| Crystal | Symmetry | Case | Method | Remark | Result | lab value |
|---|---|---|---|---|---|---|
| RuTi5 | #123 | - | r²SCAN | - | ΔE_f -0.24 eV/atom | - |
| Au6NbTa2 | #166 | - | r²SCAN | - | average volume per atom 17.1 A^3/atom | - |
| IrTi | #63 | - | GGA-PBEsol | - | θ_D from the mean sound velocity 345.6 K | - |
| scheelite-type scandium orthovanadate | #88 | ε_biax = -1.5% in the (001) plane | GGA-PBEsol | without LO-TO splitting | top zone-centre optical mode 839 cm⁻¹ | unstrained ScVO4 (I41/a): highest zone-centre phonon 826.1 cm⁻¹ (powder, Raman) |
| V2WIn | P4/mmm | on the lattice of Ti2WIn | LDA (VWN) | - | calculated VBM–CBM gap 0.00 eV | - |
| InCuMg2Se4 | #121 | - | PET-OMAD-S (machine-learned potential) | - | G_VRH 16.20 GPa; isotropic Young's modulus in the Voigt–Reuss–Hill (VRH) scheme 44.06 GPa; elastic stiffness coefficient c11 64.67 GPa; elastic stiffness coefficient c12 46.61 GPa; elastic stiffness coefficient c13 46.33 GPa; elastic stiffness coefficient c33 65.42 GPa | - |
| Pt5W | #189 | at 3 gigapascals | DFT-LDA | - | N(E) within ~0.2 eV of E_F 1.044 states/eV per atom | - |
| MoZrSe3Te | #156 | strained +3% in shear between [1-100] and [0001] | PBEsol+DMFT | - | maximum long-time d-shell magnetic moment in the paramagnetic phase 0.069 μ_B; highest instantaneous on-site magnetic moment of the d electrons 1.802 μ_B; mass enhancement factor 1.024 | - |
| GaAg2Ti | #194 | - | r2SCAN+SOC | - | N(E) within ~0.2 eV of E_F 0.634 states/eV per atom | - |
| PbSrNa2Cl6 | #146 | strained +1.12% in shear between [11-20] and [1-100] | PET-OMat-S (machine-learned potential) | - | strain energy 0.107 meV atom⁻¹; σ_shear 0.097 GPa | - |
| strontium disulfide (SrS2) | #71 | - | GGA-PBEsol | - | lowest optical phonon frequency at Γ (imaginary shown as negative) 114.7 cm⁻¹ | - |
| VCu2 | P6/mmm | - | DFT-LDA | - | ΔE_f 0.05 eV/atom | - |